{"formula": "Bi2TeO6", "sg": "Cmce, No. 64", "case": "[010] axis strained uniaxially by +2%", "xc": "r2SCAN", "lattice constant a [Å]": 5.371, "cell parameter along the b axis [Å]": 16.98, "length of lattice vector c [Å]": 5.356, "density [g/cm3]": 8.726, "avg. NN distance rNN [Å]": 2.054, "shortest Te–neighbor distance in the first coordination shell [Å]": 1.877}
{"formula": "C14H26NiO6", "sg": "P-1", "xc": "vdW-DF2", "total magnetic moment per atom [μB/atom]": 0.04}
{"formula": "Mg2MnSe3", "sg": "Imm2, No. 44", "case": "under 4 GPa", "xc": "MS2", "total magnetic moment per atom [μB/atom]": 0.83}
{"formula": "C16H6F4N2O2", "sg": "P21/c", "case": "at 2 GPa", "xc": "HISS", "computed band gap [eV]": 1.85}
{"formula": "Mg2LaNbO6", "sg": "C2/m, No. 12", "xc": "PBEsol", "volume [Å3/atom]": 13.3}
{"formula": "MgCd5SeTe5", "sg": "P3m1, No. 156", "case": "fixed MgZn5SeTe5 cell", "xc": "SCAN0", "computed Eg^dir [eV]": 2.778}
{"formula": "MnRhCoAl", "sg": "P-42m", "xc": "r2SCAN", "volume [Å3/atom]": 12.7}
{"formula": "SrBi2O6", "sg": "P-31m, No. 162", "case": "[11-20] axis strained uniaxially by +2%", "xc": "r2SCAN", "median optical transition energy [eV]": 7.473, "strain energy [meV/atom]": 2.255, "uniaxial stress (+ tensile, − compressive) [GPa]": 2.372}
{"formula": "Ca2TaO3", "sg": "C2/m, No. 12", "xc": "LDA", "remark": "doubtful: a missing or small moment may come from starting with too little spin, or none", "computed band gap [eV]": 0.00}
{"formula": "InCr4NiSe8", "sg": "F-43m, No. 216", "case": "[001] axis strained uniaxially by +1.5%", "xc": "HSE06", "remark": "doubtful", "maximum local spin moment [Bohr magnetons]": 3.237}
{"formula": "Ga5PSb4", "sg": "I-4", "case": "at 3 GPa", "xc": "PET-OMAD-S (machine-learned potential)", "polycrystalline shear modulus in the Voigt-Reuss-Hill approximation [GPa]": 30.60, "VRH-averaged elastic modulus E [GPa]": 79.74, "elastic stiffness constant C11 [GPa]": 100.6, "elastic stiffness constant C12 [GPa]": 46.67, "elastic stiffness constant C13 [GPa]": 54.41, "elastic stiffness constant C33 [GPa]": 94.28}
{"formula": "BaTiS3", "sg": "Pm-3m", "experiment": "BaTiS3 (P63/mmc): bulk modulus = 55.4 GPa (powder, synchrotron XRD in a diamond anvil cell)", "xc": "PBEsol", "bulk modulus B0 [GPa]": 82}
{"formula": "stibnite antimony trisulfide", "xc": "TM", "CBM effective mass [mₑ]": 0.40}
{"formula": "β-germanium nitride", "sg": "P6_3/m, No. 176", "case": "applied [1-100]–[11-20] shear of +2.4%", "xc": "AM05", "CBM effective mass [mₑ]": 0.27}
{"formula": "Al2B3As3Sb2", "sg": "Imm2, No. 44", "case": "[010] axis strained uniaxially by +1%", "xc": "r2SCAN", "volume [Å3/atom]": 19.3}
{"formula": "Ni3Pt2Ag", "sg": "Cm, No. 8", "case": "fixed Ru3Pt2Ag cell", "xc": "PBEsol", "avg. NN distance rNN [Å]": 2.622, "⟨dNN⟩ (Ni site, 12-fold coordination) [Å]": 2.708}
{"formula": "Cs2FeSe2O6", "sg": "R-3m, No. 166", "xc": "PBEsol", "bulk modulus B0 [GPa]": 47}
{"formula": "MoRhNi2", "sg": "P4/mmm, No. 123", "xc": "r2SCAN", "density of states N(E) averaged over approximately EF ± 0.2 eV [states/eV per atom]": 0.835, "average Fermi velocity [10⁵ m/s]": 3.003, "spin polarization near EF [%]": 43.10, "polycrystalline shear modulus in the Voigt-Reuss-Hill approximation [GPa]": 101.6, "VRH-averaged elastic modulus E [GPa]": 269.4, "elastic stiffness constant C11 [GPa]": 375.6}
{"formula": "TiSiC2", "sg": "P6_3mc, No. 186", "case": "applied [0001]–[11-20] shear of +2.4%", "xc": "PBEsol", "wavenumber of the lowest-lying optical phonon at the Brillouin zone centre (negative if imaginary) [cm-1]": 101.8}
{"formula": "Fe8GaGe2", "sg": "Immm", "xc": "r2SCAN", "density [g/cm3]": 7.786, "avg. NN distance rNN [Å]": 2.501, "lattice constant a [Å]": 3.730, "cell parameter along the b axis [Å]": 7.099, "length of lattice vector c [Å]": 10.66, "average Fe-site bond length (first coordination sphere) [Å]": 2.621}
{"formula": "Sr4Al5Zn", "sg": "Amm2, No. 38", "xc": "SevenNet-0 (machine-learned potential)", "remark": "doubtful: it relaxed to a cell whose proportions differ from the given one's by over 8%; without LO-TO splitting", "highest phonon wavenumber at q = 0 (without LO–TO splitting) [cm-1]": 298}
{"formula": "Mg4Pt3Cd", "sg": "P4/mmm", "xc": "PET-OMat-S (machine-learned potential)", "elastic stiffness constant C44 [GPa]": 61.77, "Voigt-Reuss-Hill Poisson ratio ν_VRH": 0.330, "longitudinal sound velocity vl (polycrystalline) [km/s]": 3.870, "polycrystalline transverse sound velocity [km/s]": 1.948, "Debye characteristic temperature from elastic data [K]": 253.0}
{"formula": "Mn3Al2B2", "sg": "Cmmm, No. 65", "case": "AFM, alternating (100) planes", "xc": "PBEsol", "density of states N(E) averaged over approximately EF ± 0.4 eV [states/eV per atom]": 0.686, "maximum local spin moment [Bohr magnetons]": 1.693, "energy relative to the FM-initialized state [meV per Mn atom]": 1.72}
{"formula": "NaUS4", "sg": "R-3m", "xc": "r2SCAN", "volume [Å3/atom]": 23.1}
{"formula": "NpSb", "sg": "Fm-3m", "experiment": "ordered moment = 2.5 μB (for Np, 4.2 K)", "xc": "WC", "density of states N(E) averaged over approximately EF ± 0.2 eV [states/eV per atom]": 3.873, "average Fermi velocity [10⁵ m/s]": 0.660, "spin polarization near EF [%]": 96.28, "maximum local spin moment [Bohr magnetons]": 3.539}
{"formula": "CoPtTi2Si4", "sg": "Pm, No. 6", "xc": "r2SCAN+rVV10", "density of states N(E) averaged over approximately EF ± 0.2 eV [states/eV per atom]": 0.535}
{"formula": "Co5PdAl6", "sg": "Cmmm, No. 65", "xc": "LAK", "remark": "doubtful: it includes the strain energy of another functional's geometry", "E_form [eV per atom]": -0.46}
{"formula": "C6H2Br2N2O", "sg": "P2_12_12_1, No. 19", "case": "under 2 GPa", "experiment": "C6H2Br2N2O (P212121) at ambient pressure: volume = 13.87 Å³/atom (200 K, diffraction)", "xc": "r2SCAN+D3(BJ)", "volume [Å3/atom]": 12.5}
{"formula": "Si3GeC4", "sg": "Amm2, No. 38", "case": "under 3 GPa", "xc": "GFN1-xTB (tight binding)", "volume [Å3/atom]": 11.9}
{"formula": "Mg3Hg4Se7", "sg": "R3m, No. 160", "case": "R3m chemical order, 14% hetero-pairs", "xc": "HSE06", "computed Eg^dir [eV]": 0.502}
{"formula": "TaCo2", "sg": "Fd-3m", "case": "-4.5% uniaxial strain along [111]", "xc": "r2SCAN", "total magnetic moment per atom [μB/atom]": 0.91}
{"formula": "RuAl2", "sg": "Fm-3m, No. 225", "case": "fixed PtAl2 cell", "experiment": "unstrained RuAl2 (Fddd): band gap = 0.3 eV (polycrystal, 95% dense, Arrhenius fit of resistivity above 500 K)", "xc": "HSE12s", "computed band gap [eV]": 0.00}